* orthorhombic Ag₂PbSiS₄ (Aem2): PBEsol density 5.321 g/cm³, mean distance to the nearest neighbour 2.302 Å, lattice constant a 6.970 Å, lattice constant b 7.224 Å, lattice constant c 14.36 Å, mean distance from Si to its 4 nearest neighbours 2.161 Å
* hexagonal ordered Al₀.₇₅Ga₀.₂₅P (P6₃mc): PBE density 2.731 g/cm³, mean distance to the nearest neighbour 2.380 Å, lattice constant a 7.770 Å, lattice constant c 6.387 Å, mean distance from P to its 4 nearest neighbours 2.384 Å
* orthorhombic ordered Ga₀.₅Al₀.₅As₀.₅P₀.₅ (Pmc2₁): PBEsol density 3.913 g/cm³, mean distance to the nearest neighbour 2.382 Å, lattice constant a 3.926 Å, lattice constant b 6.788 Å, lattice constant c 6.451 Å, mean distance from As to its 4 nearest neighbours 2.448 Å
* B1 scandium nitride: PBE density 4.266 g/cm³, mean distance from Sc to its 6 nearest neighbours 2.256 Å; vs measured: density 4.21 g/cm³ (B1)
* triclinic ZnCdHg₁₀Te₁₂ (zinc cadmium mercury telluride) (P1): PBEsol density 8.685 g/cm³, mean distance to the nearest neighbour 2.727 Å, lattice constant a 8.954 Å, lattice constant b 8.955 Å, lattice constant c 11.02 Å, mean distance from Cd to its 4 nearest neighbours 2.860 Å
* FeB-type manganese monoboride: PBEsol density 6.765 g/cm³, mean distance to the nearest neighbour 1.968 Å, lattice constant a 5.360 Å, lattice constant b 2.961 Å, lattice constant c 4.067 Å, mean distance from Mn to its 7 nearest neighbours 2.153 Å; vs measured: density 6.2 g/cm³ (288 K), a = 5.56, b = 2.977, c = 4.145 Å (diffraction, on the paper's own axes)
* orthorhombic PdPtSiGe (Pmc2₁): PBEsol density 10.87 g/cm³, mean distance to the nearest neighbour 2.456 Å, lattice constant a 3.601 Å, lattice constant b 6.079 Å, lattice constant c 5.616 Å, mean distance from Ge to its 6 nearest neighbours 2.545 Å
* orthorhombic ordered In₀.₅Ga₀.₂₅Al₀.₂₅Sb₀.₇₅As₀.₂₅ (Amm2): PBEsol density 5.303 g/cm³, mean distance to the nearest neighbour 2.599 Å, lattice constant a 8.814 Å, lattice constant b 8.765 Å, lattice constant c 12.43 Å, mean distance from Sb to its 4 nearest neighbours 2.735 Å